DFT results

crystal & space group & system & experiment & functional & remark & result \\
\hline
W$_{3}$TeSe$_{5}$ & - & freestanding sheet & - & PBEsol & doubtful & electron affinity χ 3.40 eV \\
SnZnSe$_{2}$ & R3m, No. 160 & freestanding sheet, layer count 2 & - & PBE+D3(BJ) & - & energy of cleavage 0.39 J m⁻² \\
Cu$_{2}$NI & C2, No. 5 & (100) facet, slab thickness = 4.7 Å & - & PET-OMat-S (machine-learned potential) & - & γ$_{surf}$ 0.34 J m⁻² \\
L12 Fe$_{3}$Ge & - & (111) facet, slab thickness = 8.3 Å & - & PBEsol & - & magnetization M 1.66 Bohr magnetons per atom \\
In$_{6}$AlGaP$_{2}$Sb$_{6}$ & Imm2, No. 44 & - & - & PBEsol & - & mixing energy relative to In$_{3}$GaPSb$_{3}$ and In$_{3}$AlPSb$_{3}$ in the Amm2 structure 0.259 meV atom⁻¹ \\
WMo$_{3}$Se$_{2}$Te$_{6}$ & - & neutral molybdenum-site vacancy (V$_\text{Mo}$) (next to 2 Mo, 1 Se and 5 Te) in a sheet, 24-atom host supercell & - & vdW-DF-C09 & - & density of states within about 0.4 eV of the Fermi energy 0.412 states/eV per atom \\
Ta3WC2 & P3m1 & neutral C vacancy (next to 3 Ta and 3 W), 24-atom cell & - & PBEsol & - & density of states within about 0.4 eV of the Fermi energy 0.494 states/eV per atom \\
anti-CdCl2-type Cs2O & R-3m & (11-20) surface, 10.3 Å film & - & r²SCAN & - & γ$_{surf}$ 0.24 J m⁻² \\
willemite-II trisilicon tetranitride & - & neutral interstitial hydrogen atom (H$_\text{i}$), 28 atoms per supercell, pure elements as reference & - & SevenNet-l3i5 (machine-learned potential) & - & formation energy E$_{f}$ 1.28 eV \\
ThOs$_{2}$Si$_{2}$ & I4/mmm, No. 139 & - & a = 4.19 Å & r²SCAN & - & lattice constant a 4.225 Å; unit cell dimension c 9.757 Å; crystallographic density D$_{x}$ 12.75 g/cm³; mean nearest-neighbor separation 2.569 Å; shortest interatomic contact 2.405 Å \\
In$_{2}$Al$_{5}$AsSb$_{6}$ & P1, No. 1 & neutral indium-on-antimony antisite defect (In$_\text{Sb}$) (site 5 of 6), 28 atoms per supercell, pure elements as reference & - & PET-MAD-S 1.6 (machine-learned potential) & - & formation energy E$_{f}$ 2.18 eV \\
Ga$_{4}$AlSb$_{5}$ & Cm, No. 8 & silicon replacing antimony (Si$_\text{Sb}$) (site 1 of 5), substituted fraction x = 1/15 & - & PBEsol & doubtful & ΔE$_{sub}$ 0.57 eV \\
Ga4Te3Se & P3m1 & Br substituting for Te (site 2 of 3), 1 in 12 & - & r2SCAN+D3(BJ) & doubtful & ΔE$_{sub}$ 0.36 eV \\
BiSbSe$_{2}$Te & R3m, No. 160 & - & - & optB88-vdW & - & electron effective mass m* 0.12 m_e \\
In8TeSeS6 & Cm & - & - & WC & - & calculated band-gap energy 1.20 eV \\
fluorite-type cobalt disilicide & - & - & - & BLYP & - & density of states within about 0.4 eV of the Fermi energy 0.350 states/eV per atom \\
chalcopyrite silver gallium diselenide & I$\bar{4}$2d, No. 122 & zinc replacing silver (Zn$_\text{Ag}$), substituted fraction x = 1/8 & - & LDA & doubtful: it includes the strain energy of another functional's geometry & ΔE$_{sub}$ 0.19 eV \\
NbMo$_{2}$ & P$\bar{3}$m1, No. 164 & (10$\bar{1}$0) facet, slab thickness = 13.1 Å & - & PET-MAD-S 1.6 (machine-learned potential) & doubtful: the cells may differ in a second way, such as a distortion that only some of them made, so their differences needn't come from the stated change & γ$_{surf}$ 2.13 J m⁻² \\
GaAl$_{3}$O$_{6}$ & Cm, No. 8 & neutral aluminum-site vacancy (V$_\text{Al}$) (site 3 of 3), 30-atom host supercell & - & PBEsol & - & net spin magnetic moment per cell 3 μ_B; highest spin moment of any atom 0.477 μ_B \\
In$_{4}$PAs$_{3}$ & R3m, No. 160 & carbon replacing arsenic (C$_\text{As}$) (site 1 of 3), substituted fraction x = 1/12 & - & PET-OMat-S (machine-learned potential) & - & ΔE$_{sub}$ 3.11 eV \\
InGaSc$_{2}$O$_{6}$ & Cm, No. 8 & - & - & r²SCAN & doubtful: it includes the strain energy of another functional's geometry & heat of formation -2.84 eV per atom \\
LuYNi$_{2}$In & Amm2, No. 38 & (010) facet, slab thickness = 7.7 Å & - & MACE-MPA-0 (machine-learned potential) & - & γ$_{surf}$ 1.20 J m⁻² \\
CSi$_{3}$ & R3m, No. 160 & - & - & LDA & doubtful: it includes the strain energy of another functional's geometry & heat of formation 0.28 eV per atom \\
nickel thiophosphate & C2/m, No. 12 & - & ordered moment = 1.05 μB (monoclinic layered honeycomb, for Ni, quoted from earlier experiment) & LDA & - & highest spin moment of any atom 0.907 μ_B \\